DFT results

Pd₂HfIn in Fm3̄m, No. 225 | PBE+D3 | cell volume per atom: 17.4 Å³/atom
Ba₂GdInSe₅ in Cmc2₁, No. 36 | BLYP | cell volume per atom: 33.3 Å³/atom; vs observed: volume 29.57 Å³/atom (153 K, diffraction)